Simulation summary

* HfMo5 [Cmmm]: r²SCAN bulk modulus B 234 GPa
* PtCu3 [Pm-3m]: LDA formation enthalpy -0.13 eV/atom; vs expt.: formation enthalpy -43.2 kJ/mol
* PtPdGe2Si2 [R-3m]: LDA mean density of states in a window of roughly ±0.2 eV centred on EF 0.367 states/eV per atom
* BAl2N2As [P3m1]: HSE06 optical absorption threshold at 10 per micron 4.176 eV, reflectance (589 nm) 18.88 %, optical constant n at 589 nm 2.537, absorption index k at 589 nm 0.010, optical constant n at 193 nm 2.707, absorption index k at 193 nm 1.352
* ordered CdSe0.75Te0.25 [Cm], +1.2% biaxial strain in the (100) plane: MACE-MPA-0 (machine-learned potential) volume 32.3 Å3/atom
* Cd2Hg2Te3S [P1], -1% uniaxial strain along [001]: HSE06 a-axis lattice constant 6.422 Å, b 6.343 Å, length of lattice vector c 7.838 Å, volumetric mass density 6.614 g/cm³, mean nearest-neighbor separation 2.676 Å, shortest Te nearest-neighbour distance 2.810 Å
* ScTiMn2Cu8Ga4 [I4/mmm]: r²SCAN mean density of states in a window of roughly ±0.4 eV centred on EF 0.309 states/eV per atom, spin polarization near the Fermi level 3.88 %, maximum local spin moment 3.914 μ_B
* CaAlF6 [Fm-3m]: LDA formation enthalpy -3.47 eV/atom
* YLi2Sn2 [P4/nmm]: PET-OMat-S (machine-learned potential) GH 21.42 GPa, Young's modulus E in the Hill approximation 55.10 GPa, C11 65.80 GPa, C12 51.70 GPa, C13 26.58 GPa, C33 55.77 GPa
* B2 MnPd [Pm-3m]: PBEsol (remark: not the ground state) mean density of states in a window of roughly ±0.2 eV centred on EF 0.584 states/eV per atom, spin polarization near the Fermi level -54.98 %, maximum local spin moment 3.949 μ_B; vs expt.: MnPd (P4/mmm): ordered moment 4.4 μB (for Mn, neutron diffraction)
* InNiGaF6 [P312]: LDA+U direction-averaged hole mass mh (harmonic mean) 1.385 m_e, maximum local spin moment 1.839 μ_B
* Ge2HgS2Te [P-3m1], at 4.5 GPa: optB86b-vdW mean density of states in a window of roughly ±0.2 eV centred on EF 0.205 states/eV per atom
* ordered Si0.5Ge0.375Sn0.125 [Pmm2], +1.5% biaxial strain in the (010) plane: r²SCAN distance from Sn to its farthest first-shell neighbor 2.583 Å, perpendicular strain ε⊥ along the (010) normal -0.606 %
* AgIrS2 [P-3m1], on the lattice of NaIrS2: TM calculated minimum direct band gap 0.691 eV
* Co3CuInSn [P3m1]: PBEsol+DMFT largest lasting magnetic moment of any d shell in the paramagnetic regime 0.289 μ_B, largest unscreened (instantaneous) d-shell local moment 1.400 μ_B, quasiparticle mass enhancement 1.662
* V2S5 [Pmmn]: r²SCAN+D3(BJ) calculated E_gap 0.58 eV
* carbon dioxide phase III, at 8 GPa: rVV10 electron band mass 1.14 m_e
* Rh6PdCu [C2/m], C2/m order with 50% unlike pairs: HSE06 calculated E_gap 0.00 eV
* ordered W0.75Mo0.25O3 [Pmm2], at 4 GPa: r²SCAN volume 13.7 Å3/atom
* famatinite-type In0.75Ga0.25As [I-42m]: LDA volume 25.9 Å3/atom
* ordered Cd0.75Hg0.25S [Amm2]: LDA volume 24.9 Å3/atom
* MnIrO4 [P2/m]: HSE06+D3(BJ) (remark: doubtful) magnetic moment 0.33 Bohr magnetons per atom
* Ga2Bi2Te5 [P-3m1]: optB88-vdW (remark: doubtful: it includes the strain energy of another functional's geometry) formation enthalpy -0.21 eV/atom
* Hf5Zn4Al [P4/mmm]: HSE06 formation enthalpy -0.20 eV/atom
* K2TiBr4I2 [C2/m]: r²SCAN optical absorption threshold at 10 per micron 1.699 eV, reflectance (589 nm) 16.22 %, optical constant n at 589 nm 1.949, absorption index k at 589 nm 0.780, optical constant n at 193 nm 1.756, absorption index k at 193 nm 0.227
* VTaSiC3 [P3m1], +1% uniaxial strain along [1-100]: LAK calculated E_gap 0.00 eV
* TlGaF6 [R-3]: evGW@r²SCAN calculated E_gap 7.37 eV
* Sn3Ge2Si7 [P3m1]: revTPSS (remark: doubtful: it includes the strain energy of another functional's geometry) formation enthalpy 0.14 eV/atom
* Mn3Si2Te6 (manganese silicon telluride) [P-31c], at 3 GPa: PBEsol (remark: not the ground state) mean density of states in a window of roughly ±0.4 eV centred on EF 0.593 states/eV per atom, spin polarization near the Fermi level -14.00 %, maximum local spin moment 3.469 μ_B; vs expt.: Mn3Si2Te6 (P-31c) at ambient pressure: ordered moment 4.2 μB (single crystal, for Mn, 4 K, single-crystal neutron diffraction)
* Sn2S2SeTe [P21/m]: PBEsol mean density of states in a window of roughly ±0.4 eV centred on EF 0.190 states/eV per atom
* In3S4 [Fd-3m], +0.5% uniaxial strain along [001]: PET-MAD-S 1.6 (machine-learned potential) energy difference ΔE with respect to the unstrained lattice 0.060 meV/atom, tension-positive uniaxial stress 0.167 GPa
* WN (tungsten mononitride) [Pnma]: vdW-DF-cx mean density of states in a window of roughly ±0.2 eV centred on EF 0.418 states/eV per atom